## MnNaF3 (Pnma)
r2SCAN0 results
calculated least direct gap: 6.37 eV

## Mn3O4 (I41/amd), on the r2SCAN+U structure
GLLB-SC results
calculated least direct gap: 1.41 eV

## schafarzikite (FeSb2O4)
r2SCAN0 results
calculated least direct gap: 2.91 eV

## BiAgP2S6 (P-1), on the r2SCAN+rVV10 structure
G₀W₀@r2SCAN, plus r2SCAN's shift by spin-orbit coupling results
calculated least direct gap: 1.95 eV
measured: band gap = 1.7 eV (powder, 295 K, diffuse reflectance)